orthorhombic BaSeI [Immm]
functional: PBEsol+D3(BJ)
volume: 37.2 Å³/atom

rhombohedral Ti<sub>7</sub>TaC<sub>4</sub> (titanium tantalum carbide) [R3m]
functional: MACE-MPA-0 (machine-learned potential)
formation energy: -0.67 eV/atom

Zn2SSe [P-4m2]
functional: PET-OMAD-S (machine-learned potential)
volume: 20.7 Å³/atom

monoclinic Y-Cu-Ag compound YCuAg [C2/m]
functional: r2SCAN
electron-phonon coupling constant λ: 0.286
electrons' mean free path at 300 K: 9.270 nm

monoclinic CaAu<sub>2</sub>SiSTe<sub>3</sub> [Cm]
functional: AM05
calculated band gap: 0.56 eV

monoclinic Ca<sub>3</sub>CoO<sub>6</sub> (calcium cobalt oxide) [C2/m]
functional: optB86b-vdW
remark: doubtful: it includes the strain energy of another functional's geometry
formation energy: -2.20 eV/atom

triclinic MgIn<sub>2</sub>SeS<sub>3</sub> [P1], +2.4% uniaxial strain along [100]
functional: r2SCAN
remark: without LO-TO splitting
highest zone-center phonon: 341 cm-1

MgRu2ZnGa2 [P-3m1]
functional: PBEsol
resistivity at 300 K: 24.8 μΩ cm

tetragonal Ti<sub>4</sub>ZrN<sub>4</sub> (titanium zirconium nitride) [I4/m]
functional: PBEsol
density of states within about 0.2 eV of the Fermi level: 0.474 states/eV per atom
shear modulus (Hill average): 145.6 GPa
Young's modulus (Hill average): 364.7 GPa
elastic constant C11: 466.3 GPa
elastic constant C12: 126.1 GPa
elastic constant C13: 136.8 GPa

hexagonal LiO [P63/mmc]
functional: r2SCAN
lattice constant a: 3.105 Å
lattice constant c: 7.580 Å
density: 2.408 g/cm³
mean distance to the nearest neighbour: 1.786 Å
shortest distance from Li to its first shell of neighbours: 1.951 Å
longest distance from Li to its first shell of neighbours: 2.117 Å
experiment: a = 3.164, c = 7.724 Å (diffraction), density = 2.363 g/cm³ (hexagonal)

monoclinic sodium manganese dioxide (NaMnO<sub>2</sub>) [P2/c]
functional: GAM
largest spin moment on one atom: 3.695 μB
experiment: NaMnO2 (C2/m): ordered moment = 2.92 μB (for Mn, neutron powder diffraction)

tetragonal Li<sub>2</sub>GaBS<sub>4</sub> [I-4]
functional: PET-OMat-S (machine-learned potential)
formation energy: -0.91 eV/atom

cubic Al<sub>3</sub>BN<sub>4</sub> [P-43m]
functional: PET-OMAD-S (machine-learned potential)
volume: 9.2 Å³/atom

monoclinic CdN<sub>6</sub> (cadmium nitride) [C2]
functional: HSE06
calculated band gap: 4.14 eV

rhombohedral Pt-Rh compound PtRh [R-3m]
functional: HSE06
density of states within about 0.2 eV of the Fermi level: 1.082 states/eV per atom
mean Fermi velocity: 6.108 10⁵ m/s

hexagonal cadmium sulphide (CdS) [P6<sub>3</sub>mc]
functional: HSE06
calculated band gap: 2.21 eV
experiment: CdS (sphalerite, F-43m): band gap = 2.4 eV

CrB-type yttrium monosilicide, +0.8% uniaxial strain along [100]
functional: OFR2
volume: 21.4 Å³/atom

tetragonal Pb<sub>6</sub>CdTe<sub>7</sub> (lead cadmium telluride) [I4/mmm]
functional: HSE06
calculated smallest direct gap: 1.265 eV

cubic Zr<sub>4</sub>BN<sub>3</sub> [Pm-3m]
functional: mBEEF
volume: 12.5 Å³/atom

D022 TiAl3 [I4/mmm]
functional: PBEsol
resistivity at 300 K: 9.9 μΩ cm
experiment: TiAl3 (I4/mmm): resistivity = 20 μΩ cm (film, approximate value)

triclinic ordered MnAs<sub>3.5</sub>P<sub>0.5</sub> [P1]
functional: r2SCAN
volume: 17.6 Å³/atom

cubic BaScO<sub>3</sub> (barium scandium oxide) [Pm-3m]
functional: SCAN
density of states within about 0.2 eV of the Fermi level: 1.068 states/eV per atom

orthorhombic Ag-Sn compound AgSn<sub>2</sub> [Pnnm]
functional: HSE06
calculated band gap: 0.00 eV

cubic Gd<sub>6</sub>Ga<sub>2</sub>CO [Fm-3m]
functional: HSE06
formation energy: -0.97 eV/atom

triclinic Au<sub>2</sub>AsPSe<sub>8</sub> [P1]
functional: B3LYP
calculated band gap: 1.69 eV

CaSnSSe [Pmm2]
functional: r2SCAN
volume: 25.8 Å³/atom

monoclinic Ba<sub>4</sub>FeCoO<sub>6</sub> (barium iron cobalt oxide) [C2/m]
functional: CHGNet 0.3.0 (machine-learned potential)
transverse speed of sound in a polycrystal: 2.084 km/s
elastic Debye temperature: 263.9 K

BaIn2O4 [I41/amd]
functional: HISS+SOC
volume: 15.7 Å³/atom
experiment: BaIn2O4 (P21/c): volume = 14.68 Å³/atom (diffraction)

CaZnSi [C2/m]
functional: r2SCAN
density: 3.768 g/cm³
mean distance to the nearest neighbour: 2.667 Å
lattice constant a: 10.34 Å
lattice constant b: 4.345 Å
lattice constant c: 7.231 Å
β of the conventional cell: 133.6 °

Cu4Zn2Sn2Se7S [P1], at 4.5 GPa
functional: PBEsol
calculated band gap: 0.00 eV

BaAgZn2 [R3m]
functional: PBEsol
volume: 24.7 Å³/atom

D022 MoNi<sub>3</sub>
functional: HSE06
remark: without LO-TO splitting
highest zone-center phonon: 270 cm-1